First-principles data

Cr2Co in Fd-3m, -1% biaxial strain in the (111) plane by DFT-PBEsol => lowest zone-centre optic mode frequency (negative when imaginary) 140.1 cm^-1
Zn6Ta3VO16 in Cm by DFT-r2SCAN (remark: doubtful) => effective mass of electrons 8.39 m_0
La2GaNiO6 in R-3 by HISS => volume 11 Å³ per atom
Al3InSe4 in Pm-3m, +1.6% uniaxial strain along [110] by TM => ΔE vs. the undeformed cell 0.523 meV atom⁻¹, uniaxial tensile stress (negative in compression) 0.413 GPa
Na2TiF6 in P-62m by DFT-r2SCAN => volume 10 Å³ per atom; vs experiment: Na2TiF6 (P-3m1): volume 13.93 Å³/atom (diffraction)
Hf3ZrGe4Sb4 in I4mm, at 4 GPa by r²SCAN+SOC => volume 20 Å³ per atom
wurtzite GaP in P63mc, +0.75% biaxial strain in the (10-10) plane by DFT-HSE06 => calculated minimum direct band gap 2.165 eV; vs experiment: GaP (P63mc): band gap 2.19 eV (nanostructure, film, 10 K, photoluminescence excitation)
WHfS4 in P-6m2 by r²SCAN+D3(BJ) => formation enthalpy -1.2 eV atom⁻¹